r²SCAN+rVV10 gives C15H17FN2O5 (P2_1, monoclinic) a m*_h,b of 4.1 mₑ and an effective mass of holes in the a direction of 13 mₑ.

r2SCAN meta-GGA gives MgVRh2 (Fm-3m, cubic) a number of electrons in occupied 3d states per V atom of 3.8, an occupied V 3d band center relative to the Fermi level of -2.29 eV, a number of electrons in occupied 4d states per Rh atom of 8.5 and an occupied Rh 4d band center relative to the Fermi level of -3.09 eV.

r2SCAN meta-GGA gives MgAgZn2 (P4mm, tetragonal) an absorption cross section per particle volume (C_abs/V) for a small sphere immersed in water, 400 to 700 nm of 6.8 μm²/μm³ and an absorption cross section per particle volume (C_abs/V) for a small sphere immersed in water, 700 to 1350 nm of 2.6 μm²/μm³.

r²SCAN+rVV10 gives C9H13NO5 (P-1) a mean Bader basin volume V_Bader of C of 8.0 Å³, a mean Bader basin volume V_Bader of H of 6.2 Å³, a mean Bader basin volume V_Bader of O of 14.8 Å³ and a mean Bader basin volume V_Bader of N of 10.1 Å³.

r²SCAN+rVV10 predicts that Pr2H2I3Br (P3m1) (remark: 4f levels left out) has a calculated smallest valence-to-conduction band separation at the same k-point of 3.55 eV, a calculated band gap in the presence of spin-orbit coupling of 3.20 eV and a calculated SOC-corrected minimum direct gap of 3.39 eV.

r2SCAN meta-GGA gives TaNiRh2 (P4/mmm) a Ta atomic magnetic moment μ(Ta) of -0.08 μB, a Ni atomic magnetic moment μ(Ni) of 0.48 μB and a Rh atomic magnetic moment μ(Rh) of 0.20 μB.

r2SCAN meta-GGA gives CsBe2H5 (P4_132, cubic) a shear modulus μ of 18.2 GPa, a tensile modulus of 43.7 GPa, a Poisson's ratio (μ) of 0.20, a crystal density of 2.59 g/cm3, a hydrostatic bulk modulus of 24.2 GPa and a universal anisotropy of 0.20.

r2SCAN meta-GGA gives CaSc2Pd2 (P4/mbm, tetragonal) a formation energy from the elements of -0.6 eV atom⁻¹.

r2SCAN meta-GGA gives Hf4MnCo3 (Pmmm, orthorhombic) a mean Bader basin volume V_Bader of Hf of 14.1 Å³, a mean Bader basin volume V_Bader of Mn of 17.0 Å³ and a mean Bader basin volume V_Bader of Co of 17.6 Å³.

HSE06 hybrid DFT gives wurtzite mercury sulfide a calculated bandgap energy of 0.5 eV. Experiment gives HgS (P3221) a band gap of 2.0 eV.

r²SCAN+rVV10 predicts that Ni5AlTe2 (I4/mmm) has an energy width ΔE of the hyperbolic window of 0.00 eV and an average imaginary part of the interband relative permittivity (800–2500 nm) of 33.

r2SCAN meta-GGA predicts that Ca3HgF8 (Pm-3m, cubic) has a DOS effective mass m_d* of the conduction band of 0.69 mₑ, a conduction-band effective DOS at 300 K of 1.4e+19 per cm³, an energy separation between the two lowest conduction bands of 4.10 eV, a m_h of 2.5 mₑ, a hole density-of-states effective mass of 5.1 mₑ and an effective valence band density of states (300 K) of 2.9e+20 per cm³.

r2SCAN meta-GGA predicts that Ba5Zn4Ga (P4/mmm, tetragonal) has a minimum barium–gallium bond distance d_min of 3.51 Å and a minimum barium–zinc bond distance d_min of 3.51 Å.

HSE06 hybrid DFT gives BiCuO2 (R-3m, rhombohedral) a calculated bandgap energy of 1.7 eV.

r²SCAN+U+rVV10 shifted to the HSE06 gap gives CsSmMnBr6 (P312) a refractive index extrapolated to infinite wavelength of 1.74, a high-frequency dielectric constant of 3.04, a n(589 nm) of 1.78, a long-wavelength Δn of 0.014, a double refraction for 589 nm light of 0.017 and an Abbe's number of 30.

r²SCAN+rVV10 predicts that GdScS2I2 (Pmm2, orthorhombic) has a calculated bandgap energy of 2.2 eV.